Computed values

PBEsol gives HfO2 (space group Pca21) (+1% biaxial strain in the (001) plane) an electron effective mass of 1.79 m_e. r²SCAN predicts that KNiFeF6 (space group C2/c) has a magnetic moment of 0.00 μB/atom. MACE-MPA-0 (machine-learned potential) predicts that InSc2Y2N5 (space group P1) (ordered, space group P1, 63% unlike pairs) has a bulk modulus of 173 GPa. PBEsol gives Pb2Si3Ge5 (space group I-4m2) a calculated band gap of 0.00 eV. MACE-MPA-0 (machine-learned potential) gives CoMoZrSi2 (space group I-4m2) an elastic constant C44 of 57.29 GPa and a Poisson's ratio (Hill average) of 0.383. PBE predicts that Pd (palladium) has an elastic constant C44 of 70.72 GPa, a Poisson's ratio (Hill average) of 0.374, a longitudinal speed of sound in a polycrystal of 4.483 km/s, a transverse speed of sound in a polycrystal of 2.010 km/s and an elastic Debye temperature of 271.9 K. When it is measured, the C44 is 71.73 GPa (single crystal, 300 K), the Poisson's ratio is 0.39 (polycrystal, 295 K), the longitudinal speed of sound is 4.68 km/s (polycrystal), the transverse speed of sound is 1.958 km/s (298 K, quasi-isotropic) and the Debye temperature is 271 K (calorimetric). PET-OMat-S (machine-learned potential) gives CSi3 (space group Cmcm) an elastic Debye temperature of 727.0 K. PBEsol+D3(BJ) gives Al2GaInO6 (space group R32) (ordered, space group R32, 100% unlike pairs) (remark: doubtful: it includes the strain energy of another functional's geometry) an energy relative to the R3 order of 33.13 meV/atom. PET-OMAD-S (machine-learned potential) gives Pb2SiSe4 (space group P21/c) (-1.5% biaxial strain in the (001) plane) an energy relative to the unstrained cell of 0.852 meV/atom and a mean in-plane stress, positive in tension of -0.364 GPa. PET-OMat-S (machine-learned potential) gives Si2C (disilicon carbide) (space group Fd-3m) a shear modulus (Hill average) of 67.65 GPa, a Young's modulus (Hill average) of 166.0 GPa, an elastic constant C11 of 193.9 GPa, an elastic constant C12 of 54.96 GPa and an elastic constant C44 of 66.47 GPa. PW91 gives GaScO3 (space group R3c) (-2% biaxial strain parallel to (0001)) a calculated smallest direct gap of 3.692 eV. CHGNet 0.3.0 (machine-learned potential) gives RuTiBa2O6 (space group P4/mmm) (at a pressure of 6 GPa) a volume of 12.8 Å³/atom.